Compound; Symmetry; Functional; Result; expt.
Ga2Sn; P63/mmc; r2SCAN; "unscreened plasma frequency 9.46 eV; rms Fermi velocity ⟨v_F²⟩^(1/2) 13.0 ×10⁵ m/s; product of resistivity and mean free path 7.45 ×10⁻¹⁶ Ω m²; smallest intraband plasma frequency 8.79 eV; largest principal value of ωp 9.78 eV; figure of merit ρλ along the optimal transport axis 7.07 ×10⁻¹⁶ Ω m²"; -
VTeSe; C2/m; r2SCAN+rVV10; formation energy -0.68 eV per atom; -
Cr2PaNpO8; C2; r2SCAN+U; "Pa local moment 0.06 Bohr magnetons; Np local moment 2.57 Bohr magnetons"; -
dirubidium tungstate; C2/m; r2SCAN; atomic volume 20.4 Å³ per atom; volume 20.38 Å³/atom (diffraction)